Calculated properties

Q: What does HSE06+D3(BJ)-ATM give for LaLuAl2O6 in I-42m (at 1.5 GPa)?
A: The computed band gap is 5.37 eV.

Q: What does PBEsol give for ordered In₀.₅Ga₀.₂₅Al₀.₂₅N in P3m1 (uniaxial strain ∥ [0001]: +2.4%)?
A: The volume is 13.3 Å³/atom.

Task: estimate the LAK result for MoSiC2 in P3m1 (at 8 GPa).
Answer: density of states within about 0.4 eV of the Fermi level 0.364 states/eV per atom

Q: What does TPSS give for W in Im-3m?
A: The density of states within about 0.2 eV of the Fermi level is 0.459 states/eV per atom and the mean Fermi velocity is 7.906 10⁵ m/s.

Q: What does r2SCAN+D3(BJ) give for TaNbW2Se8 in P-6m2?
A: The lattice constant a is 3.375 Å, the lattice constant c is 25.90 Å, the density is 8.272 g/cm³, the mean distance to the nearest neighbour is 2.561 Å, the shortest distance from Se to its first shell of neighbours is 2.545 Å and the longest distance from Se to its first shell of neighbours is 2.579 Å.

Task: estimate the rSCAN result for FeAsS in P21/c (+2.25% shear strain between [100] and [010]) (remark: doubtful).
Answer: hole mass (harmonic mean over directions) 1.653 m_e

Task: estimate the r2SCAN result for ordered PbZr₀.₅Ti₀.₅O₃ in P4mm ((110)-plane biaxial strain: +2.4%) (remark: doubtful).
Answer: mean electron mass 0.81 m_e

Task: estimate the MACE-MPA-0 (machine-learned potential) result for TiNb₃O₈ in Cmmm (uniaxial strain ∥ [010]: -4.5%).
Answer: volume 11.6 Å³/atom

Task: estimate the LAK result for ordered MoSe₁.₂₅S₀.₇₅ in Cm (uniaxial ε_[010] = +1%, ε⊥ = 0).
Answer: hole mass (harmonic mean over directions) 0.824 m_e

Task: estimate the PET-OMat-S (machine-learned potential) result for AlMo in Cmmm (remark: without LO-TO splitting).
Answer: top optical phonon 355 cm-1

Q: What does rev-vdW-DF2 give for AuIn2Sn2Sb in R3m (+2.4% biaxial strain in the (0001) plane, other dimensions held) (remark: doubtful)?
A: The energy relative to the unstrained cell is 8.225 meV/atom.

Q: What does optB88-vdW give for CdY in Pm3̄m (at the lattice parameters of YZn) (remark: doubtful: the average over energy may be far from the value at the Fermi level itself, and can even change the other way)?
A: The density of states within about 0.2 eV of the Fermi level is 1.336 states/eV per atom.

Task: estimate the PBEsol result for BiAgBa in P6₃/mmc.
Answer: lowest optical phonon at the zone centre (negative if imaginary) 32.20 cm⁻¹

Task: estimate the PBEsol result for a free-standing 2D crystal of ordered HgGaS₀.₅Se₁.₅ (remark: doubtful).
Answer: work function 6.12 eV

Q: What does rev-vdW-DF2 give for InBPSb in R3m?
A: The volume is 20.1 Å³/atom.

Q: What does r2SCAN+rVV10 give for CuPt-type In₀.₅Ga₀.₅As?
A: The longitudinal speed of sound in a polycrystal is 4.532 km/s, the transverse speed of sound in a polycrystal is 2.544 km/s and the elastic Debye temperature is 287.1 K.

Task: estimate the PBEsol result for ZrHfO4 in I-4m2 (+1.5% biaxial strain in the (001) plane).
Answer: lowest optical phonon at the zone centre (negative if imaginary) 128.4 cm⁻¹, mean electronic relative permittivity 4.325, long-wavelength refractive index (mean over directions) 2.080 and birefringence (extraordinary less ordinary index) -0.031

Task: estimate the PBE result for MnP-type iron(III) phosphide in Pnma.
Answer: largest spin moment on one atom 0.601 μB
In the lab, it shows an ordered moment of 0.41 μB (MnP type, for Fe, double-helix order).

Task: estimate the PBE result for BaSnO2S in P4/mmm.
Answer: volume 18.5 Å³/atom

Q: What does PET-OMAD-S (machine-learned potential) give for ordered Cu₂Sb₀.₅As₀.₅ in P4mm?
A: The bulk modulus is 108 GPa.

Task: estimate the HSE06@PBE result for ordered Ga₀.₅Al₀.₅As₀.₅P₀.₅ in Cm (uniaxial strain ∥ [100]: +1.5%).
Answer: computed smallest direct gap 2.255 eV

Q: What does PET-MAD-S 1.6 (machine-learned potential) give for NiCoGeSi in P2₁ ((001)-plane biaxial strain: +1%)?
A: The volume is 11.6 Å³/atom.

Task: estimate the PBE+U result for Ni2Mn3O8 in Cmce.
Answer: lattice constant a 5.809 Å, lattice constant b 11.47 Å and lattice constant c 8.396 Å

Q: What does r2SCAN give for ordered ZnS₀.₆₂₅Se₀.₃₇₅ in P3m1 (remark: without LO-TO splitting)?
A: The top optical phonon is 337 cm-1.

Task: estimate the PBE+D3(BJ) result for CdI2 in R3m.
Answer: lattice constant a 4.249 Å, lattice constant c 122.5 Å, density 5.717 g/cm³, mean distance to the nearest neighbour 3.001 Å and shortest distance from Cd to another atom 3.001 Å
In experiments on it, a = 4.24, c = 123.03 Å (diffraction). In experiments on CdI2 (α), the density is 5.67 g/cm³.

Q: What does PW91 give for ordered HgTe₀.₅S₀.₅ in P4/mmm (at the lattice parameters of In₂TeS) (remark: doubtful)?
A: The density of states within about 0.2 eV of the Fermi level is 0.800 states/eV per atom and the mean Fermi velocity is 4.386 10⁵ m/s.

Q: What does PBEsol give for PdTiZrSi₃ in Amm2?
A: The density is 5.832 g/cm³, the mean distance to the nearest neighbour is 2.604 Å, the lattice constant a is 3.750 Å, the lattice constant b is 3.727 Å, the lattice constant c is 13.44 Å and the mean distance from the Pd site to its 12 nearest neighbours is 2.759 Å.

Q: What does PBE give for Ca2ZrTiO6 in P4mm?
A: The volume is 13.7 Å³/atom.

Q: What does PBE+D3(BJ) give for caesium bismuthide in Fm3̄m?
A: The computed band gap is 0.41 eV.
In experiments on it, the band gap is 0.55 eV (β).

Q: What does PBEsol give for lutetium orthoaluminate in R3c (+1.6% (0001) biaxial strain, out-of-plane dimension fixed)?
A: The hole mass (harmonic mean over directions) is 0.874 m_e, the energy relative to the unstrained cell is 7.935 meV/atom and the mean in-plane stress, positive in tension is 8.190 GPa.

Task: estimate the PBEsol result for In3GaAlN5 in Cm.
Answer: mean electron mass 0.11 m_e

Task: estimate the PBE+U result for ordered BaZr₀.₅Ti₀.₅O₃ in P4/mmm (remark: doubtful).
Answer: hole mass (harmonic mean over directions) 1.260 m_e